First-principles data

- As2SeS2, free-standing 2D crystal: PET-OMat-S+D3(BJ) (machine-learned potential) (remark: doubtful: it relaxed to a cell whose proportions differ from the given one's by over 8%) formation enthalpy -0.05 eV per atom
- ZrGa2-type Al2Ti: SevenNet-l3i5 (machine-learned potential) formation enthalpy -0.47 eV per atom
- orthorhombic Cd4PbSe5 [Imm2]: PBE formation enthalpy -0.56 eV per atom
- trigonal GaIn2PAs2 [P3m1]: PBEsol (remark: doubtful: it includes the strain energy of another functional's geometry) formation enthalpy -0.22 eV per atom
- La2O2Bi2SeS3, free-standing 2D crystal: MACE-MPA-0 (machine-learned potential) formation enthalpy -1.78 eV per atom
- monoclinic PbSn2Ge3Si4 [Pm]: PET-MAD-S 1.6 (machine-learned potential) formation enthalpy 0.18 eV per atom
- SiGe2N4 [Imma]: TPSS (remark: doubtful: it includes the strain energy of another functional's geometry) formation enthalpy -0.33 eV per atom
- orthorhombic SrSiN2 [Cmce]: revPBE+D3(BJ) (remark: doubtful: it includes the strain energy of another functional's geometry) formation enthalpy -1.35 eV per atom
- L10 titanium monoaluminide: PBE formation enthalpy -0.41 eV per atom; vs measured: formation enthalpy -72.7 kJ/mol
- monoclinic Bi2Te2Se [P2/m]: MACE-MPA-0+D3(BJ) (machine-learned potential) formation enthalpy -0.30 eV per atom; vs measured: Bi2Te2Se (R-3m): formation enthalpy -101.6 kJ/mol (powder, 298 K, EMF of concentration cells)
- rhombohedral GaInSeTe [R3m]: r²SCAN+D3(BJ) formation enthalpy -0.53 eV per atom
- paraelectric lithium metatantalate: RPBE (remark: doubtful: it includes the strain energy of another functional's geometry) formation enthalpy -2.55 eV per atom; vs measured: LiTaO3 (hexagonal, R3c): formation enthalpy -1419.2 kJ/mol (298 K)